Computed values

* Rb2Sb2Al2O7(10-11) surface (No. 164), 12.7 Å slab: MVS electron affinity χ 2.4 eV
* Cu2NiCo (No. 187): r2SCAN volume 11 Å³/atom
* InSeO3F (P-1), (001) surface, 13.1 Å film: WC E_vac − E_VBM 6.8 eV
* Cs6AgAuO2 (P-6m2): HSE06 energy relative to the composition-weighted average of Cs3AuO and Cs3AgO in their P63/mmc forms 1.238 meV/atom
* AgCaTeF (No. 129): HSE06 calculated E_g 2.2 eV
* Al2CoHf(001) surface (No. 63), 9.9 Å slab: r2SCAN electronic density of states near the Fermi level (within about 0.2 eV) 0.422 states/eV per atom
* IrGe2 (Fm-3m), (110) surface, 8.4 Å film: r2SCAN+SOC (remark: doubtful: it includes the strain energy of another functional's geometry) surface energy 1.1 J/m2
* VZrTe4, Vac(Te)^{0} center (next to 1 V and 2 Zr) in a sheet, calculated in a cell of 36 atoms: r2SCAN (remark: doubtful) net spin magnetization integrated over the cell 10.03 Bohr magnetons
* Pd3Sr2Ge (No. 166), Pd(Ge)^{0} center, supercell size: 24 atoms, reference: pure elements: MACE-MPA-0 (machine-learned potential) E_f 0.2 eV
* Ni2Fe7, (0001) film, parent-cubic {111} orientation, with a thickness of about 7 Å: HSE06 magnetization M 2.5 μB/atom
* Ga6NP5 (C222), neutral Ga vacancy (next to 1 N), 24-atom cell: r2SCAN maximum atomic displacement in the host lattice 0.381 Å
* Ir3Ti(10-11) surface (No. 194), 9.6 Å slab: r2SCAN ⟨d_NN⟩ 2.628 Å, z_max − z_min of the slab's atomic positions 8.911 Å, shortest interatomic distance 2.594 Å
* NbTaSc2O8 (No. 5), V(O)^{0} center (site 2 of 4), calculated in a cell of 24 atoms: HSE06 maximum atomic displacement in the host lattice 0.387 Å
* PtPdCaGe2(100) surface (No. 119), 8.6 Å slab: LDA electronic density of states near the Fermi level (within about 0.2 eV) 0.517 states/eV per atom
* InTlZn3Se6 (No. 146): BEEF-vdW hole conductivity effective mass (directional harmonic mean) 0.200 m_e, energy relative to the composition-weighted average of Zn3In2Se6 and Zn3Tl2Se6 in their R3 forms 0.407 meV/atom
* InAl2B3P3Sb3 (No. 157): r2SCAN average electron effective mass 0.27 m_e
* Sn4HfS9Se, V(S)^{0} center (site 2 of 9) in a sheet, calculated in a cell of 30 atoms: PBEsol E_vac − E_VBM 5.5 eV
* AuLuSi(11-20) surface (No. 187), 6.4 Å slab: HSE06 (remark: doubtful: it includes the strain energy of another functional's geometry) surface energy 1.5 J/m2
* NiLaGe2(001) surface (No. 62), 5.2 Å slab: LDA (remark: doubtful: it includes the strain energy of another functional's geometry) surface energy 1.4 J/m2
* cadmium diarsenide (No. 33), V(As)^{0} center (site 1 of 2), 24-site supercell, μ_Cd at the Cd-rich limit: HSE06 (remark: doubtful: it includes the strain energy of another functional's geometry) E_f 1.8 eV
* NbTiC (No. 160): PBEsol volume 13 Å³/atom
* Al2Ti6P (No. 189): rMS-RPBEl volume 16 Å³/atom
* ordered Zr0.8Ti0.2C (No. 12): rev-vdW-DF2 electronic density of states near the Fermi level (within about 0.4 eV) 0.169 states/eV per atom
* HgCdMg2Te3Se (No. 1): PET-OMAD-S (machine-learned potential) E_form -0.6 eV per atom
* Mg2WPd9 (P4/mmm), Hg substituting for Mg, 1 in 8: HISS electronic density of states near the Fermi level (within about 0.4 eV) 0.327 states/eV per atom
* CoRuSrAs2 (No. 119), Ru(Co)^{0} center, calculated in a cell of 25 atoms: PBEsol electronic density of states near the Fermi level (within about 0.4 eV) 0.462 states/eV per atom
* AlGaSe3 (No. 36): HSE06+D3 calculated E_g 2.7 eV
* skippenite (Bi2Se2Te) (No. 166), Na(Bi) center, 1 in every 14 substituted: DD-RSH-CAM (remark: doubtful: the k-mesh, or the interpolation on it, may be too coarse) calculated largest energy gap near the Fermi level 1.089 eV [measured: undoped Bi2Se2Te (alloy, R-3m): band gap 0.25 eV (ARPES at 10-80 K)]
* AgInBaSSe2 (No. 63): PBEsol Debye characteristic temperature from elastic data 170.3 K
* LaGa3Al (I4mm): r2SCAN a-axis lattice constant 4.517 Å, unit-cell parameter c 10.14 Å, mass density 6.016 g/cc, ⟨d_NN⟩ 2.707 Å, shortest interatomic distance 2.498 Å
* Rh2HgPdO6 (No. 65), F(O) center (2-fold site), 1 in every 18 substituted: r2SCAN+D3(BJ) substitution energy -1.6 eV
* CaIn2Te4 (I422): HSE06 a-axis lattice constant 8.233 Å, unit-cell parameter c 7.076 Å, mass density 5.401 g/cc, ⟨d_NN⟩ 2.904 Å, mean bond length at the Te site for 2-fold coordination 2.808 Å